We ran PET-MAD-S 1.6 (machine-learned potential) on LaZrSbO6 [P312] and found that its lowest ω_opt(Γ) (< 0 if imaginary) is 106.0 1/cm, its direction-averaged lattice contribution to the thermal conductivity at 300 K is 6.257 W/m-K, its 300 K lattice thermal conductivity (LTC) transverse to the c axis is 6.885 W/m-K, its lattice contribution to the c-axis thermal conductivity at 300 K is 5.001 W/m-K and its lattice thermal conductivity (κ_xx + κ_yy + κ_zz)/3 at 300 K with one isotope per element is 6.283 W/m-K.
When Lu2O2S [P63/mmc] (on the lattice of Sc2O2S) is calculated with sX-LDA, the calculated E_gap is 3.92 eV. As measured, Lu2O2S (P-3m1) has an optical gap of 4.48 eV (at an unstated temperature, by diffuse reflectance, on a powder).
When MnCdZnO3 [P-3m1] is calculated with r2SCAN+rVV10 (remark: not the ground state), the magnetization M is 0.83 μB per atom.
When Sr2ZnTeO6 [C2/m] is calculated with r2SCAN+D4, the cell volume per atom is 12.5 A^3/atom.
We ran GGA-PBEsol on Sc2InAl2N5 [R-3m] and found that its bulk modulus is 221 GPa.
When zinc-blende InSb [F-43m] (+1.5% biaxial strain in the (111) plane) is calculated with GGA-PBEsol, the E_strained − E_unstrained is 4.027 meV atom⁻¹ and the average in-plane normal stress (+ tensile, − compressive) is 1.246 GPa.
We ran DFT-LDA on NaAlPoTe [Ima2] and found that its average electron effective mass is 0.28 m₀.
When TaMo2N [Cmmm] is calculated with HSE, the cell volume per atom is 13.7 A^3/atom.
When CuGa3Bi2Te2 [P-4m2] is calculated with B1WC (remark: doubtful: the run may have ended in a false, metastable or unconverged electronic or spin state), the calculated E_gap is 0.43 eV.
When La2Y2O4TeSe [Amm2] is calculated with MACE-MPA-0+D3(BJ) (machine-learned potential), the cell volume per atom is 19.4 A^3/atom.
We ran HSE on MnPd7 [Fm-3m] (remark: not the ground state) and found that its cell volume per atom is 15.0 A^3/atom.
We ran rigid-ion Morse (force field) on CaZrGeO5 [C2/c] (+0.8% biaxial strain in the (001) plane) and found that its E_strained − E_unstrained is 1.193 meV atom⁻¹ and its average in-plane normal stress (+ tensile, − compressive) is 1.741 GPa.
When AlPtNiZn [I-4m2] is calculated with DFT-LDA, the electronic DOS in a window of about ±0.2 eV centered on the Fermi energy is 0.343 states/eV per atom and the mean magnitude of the group velocity on the Fermi surface is 7.139 10⁵ m/s.
When Pb2Sn2SeSTe2 [Pm] is calculated with SOGGA11, the calculated E_gap is 0.00 eV.
We ran GGA-PBEsol on BaLaH5 [C2/c] and found that its average electron effective mass is 1.34 m₀.
When RuIrNi2Si8 [P4/mmm] is calculated with PET-OMat-S (machine-learned potential), the bulk modulus is 153 GPa.